First-principles data

| Crystal | Space group | Case | Theory | Remark | Result | experiment |
|---|---|---|---|---|---|---|
| Zr3As | Pm-3n, cubic | - | HISS | - | νH 0.352; polycrystalline longitudinal sound velocity 4.750 km/s; transverse acoustic velocity vT in polycrystalline form 2.269 km/s; Debye temperature (elastic) 279.1 K | - |
| InGaAl4P6 | P3m1, trigonal | -3% biaxial strain in (0001), no Poisson relaxation | HSE06 | - | computed smallest direct gap 2.644 eV | - |
| ZrHfTiO | Immm, orthorhombic | - | r2SCAN | - | DOS near EF (about ±0.4 eV) 0.506 states/eV per atom; highest zone-center phonon frequency of the computed cell 528.0 cm^-1; E_mix (ref. ZrTi2O and ZrHf2O, both Cmmm) -2.114 meV atom⁻¹ | - |
| Pd3Se2 | R32, rhombohedral | - | PBEsol | - | volume 18.3 Å³/atom | - |
| Mg2CdZnSe4 | R3m, rhombohedral | - | HSE06 | - | volume 26.2 Å³/atom | - |
| KLiMgTe2 | P3m1 | - | r2SCAN | - | density ρ 3.424 g/cm3; mean nearest-neighbor separation 2.918 Å; cell parameter a 4.668 Å; unit-cell edge length c 8.368 Å; average Mg-site bond length (4 nearest neighbors) 2.835 Å | - |
| Ba3Mg2As4 | C2/m, monoclinic | pressure: 3 GPa | SOGGA | without LO-TO splitting | highest phonon wavenumber at q = 0 (without LO–TO splitting) 290 cm^-1 | - |
| MoVS2Se2 | P3m1, trigonal | pressure: 1 GPa | LDA | - | DOS near EF (about ±0.2 eV) 0.448 states/eV per atom; spin polarization around the Fermi energy -19.54 %; largest single-site spin moment (m_max) 0.507 Bohr magnetons | - |
| LaPtAs | I41md, tetragonal | (110) biaxial strain, ε = +3% | LDA+SOC | - | DOS near EF (about ±0.2 eV) 0.506 states/eV per atom | - |
| MgYPd2 | Fm-3m, cubic | - | r2SCAN | - | DOS near EF (about ±0.2 eV) 0.504 states/eV per atom; mean Fermi speed 7.140 10⁵ m/s; modulus of rigidity (Hill average) 23.64 GPa; E_VRH 65.56 GPa; elastic tensor component C11 125.9 GPa; elastic tensor component C12 81.61 GPa | - |
| Sn4SSe3 | R-3m, rhombohedral | uniaxially strained by -3.6% along [1-100] | PBEsol | without LO-TO splitting | highest phonon wavenumber at q = 0 (without LO–TO splitting) 203 cm^-1 | - |
| Sn6Si3Ge | R3m, rhombohedral | - | r2SCANh | - | computed Eg 0.26 eV | - |
| TiNiSb | P4/nmm, tetragonal | - | HSE06 | - | volume 16.4 Å³/atom | TiNiSb (F-43m): volume = 16.92 Å³/atom (diffraction) |
| RbLiHgF6 | P312, trigonal | - | HISS | doubtful: a missing or small moment may come from starting with too little spin, or none | DOS near EF (about ±0.2 eV) 1.029 states/eV per atom | - |
| HfPtSi | Pnma | - | PET-OMAD-S (machine-learned potential) | without LO-TO splitting | highest phonon wavenumber at q = 0 (without LO–TO splitting) 381 cm^-1 | - |
| In3Ga2P4Sb | R3m, rhombohedral | (0001) biaxial strain, ε = +1.6% | PBEsol | - | total energy per atom referenced to zero strain 5.041 meV atom⁻¹; average of the two in-plane principal stresses (tension taken as positive) 1.979 GPa | - |
| MgZrIrNi | F-43m, cubic | - | r2SCAN-L | - | volume 15.9 Å³/atom | - |
| In4Al2NSbAs4 | Pm, monoclinic | uniaxially strained by +1% along [100] | r2SCAN | without LO-TO splitting | highest phonon wavenumber at q = 0 (without LO–TO splitting) 491 cm^-1 | - |
| Hf2GaC | R-3m, rhombohedral | uniaxially strained by -0.75% along [11-20] | PBEsol | - | volume 15.8 Å³/atom | - |
| Sc2PdZn | P4/mmm, tetragonal | - | r2SCAN | - | DOS near EF (about ±0.4 eV) 0.648 states/eV per atom | - |
| Na2PbGeSe4 | Cm, monoclinic | (010) biaxial strain, ε = +1.5% | SevenNet-l3i5 (machine-learned potential) | - | volume 26.8 Å³/atom | - |
| PbMoF6 | R-3m, rhombohedral | lattice parameters set to BaMoF6 values | r2SCAN | doubtful: the run may have ended in a false, metastable or unconverged electronic or spin state; without LO-TO splitting | highest phonon wavenumber at q = 0 (without LO–TO splitting) 577 cm^-1 | - |
| HgCd3O4 | Pmmm | +3% uniaxial strain along [010] | PBEsol | - | total energy per atom referenced to zero strain 3.078 meV atom⁻¹; applied uniaxial stress (σ > 0 for tension) 2.609 GPa | - |
| In2B2PSb3 | P3m1 | - | r2SCAN+rVV10 | doubtful: it includes the strain energy of another functional's geometry | formation energy 0.24 eV atom⁻¹ | - |